the tungsten molybdenum rhenium selenide W2MoReSe8 [P3m1] (uniaxial strain ε = -1% along [1-100]) was studied in PBE+D3(BJ), where its mean transverse strain equals 0.180 %. Within r2SCAN+rVV10, ZrSnSe4 [P2/m] (remark: doubtful: it includes the strain energy of another functional's geometry) is found to have an energy of formation of -0.94 eV/atom. Within PET-OMAD-S (machine-learned potential), the potassium copper antimonide K2CuSb [Cmcm] is found to have an energy of formation of -0.28 eV/atom. Within GFN1-xTB (tight binding), ordered In0.4Ga0.4Al0.2P [C2] (C2-ordered) is found to have a volume of 23.5 Å³/atom. Within PET-OMAD-S (machine-learned potential), a 2D form of niobium diselenide (+1% uniaxial strain along the shortest lattice vector) is found to have an energy relative to the unstrained cell of 0.613 meV/atom and a uniaxial stress, positive in tension of 0.563 N/m. the lanthanum scandium aluminum oxide LaScAl2O6 [Imm2] was studied in DFT-PBEsol, where its volume equals 10.2 Å³/atom. Within DFT (LDA), a 2D form of BiSbI6 is found to have an ionization energy of 6.39 eV. Within DFT-PBEsol, zinc chromite [I41/amd] (under biaxial strain of +2.25% in the (001) plane, other dimensions fixed) is found to have a hole mass (harmonic mean over directions) of 2.440 m_e, a largest spin moment on one atom of 2.728 μB, an energy relative to the unstrained cell of 13.30 meV/atom and a mean in-plane stress, positive in tension of 9.379 GPa. the Fe-Pd-Ni compound FePdNi2 [P4/mmm] was studied in EAM (force field), where its bulk modulus equals 146 GPa. MoCrSi2S2 [P2/m] was studied in DFT (LDA) (remark: not the ground state), where its calculated band gap equals 0.00 eV. YScSi2O7 [C2/c] (C2 ordered phase, 33% dissimilar pairs) was studied in AM05, where its calculated band gap equals 4.55 eV. zinc-blende CuCl [F-43m] (+2% uniaxial strain along [001]) was studied in RPBE (remark: without LO-TO splitting), where its top optical phonon equals 107 cm-1. When unstrained CuCl (F-43m) is measured, the highest zone-centre phonon is 173 cm⁻¹ (single crystal, 80 K, Raman).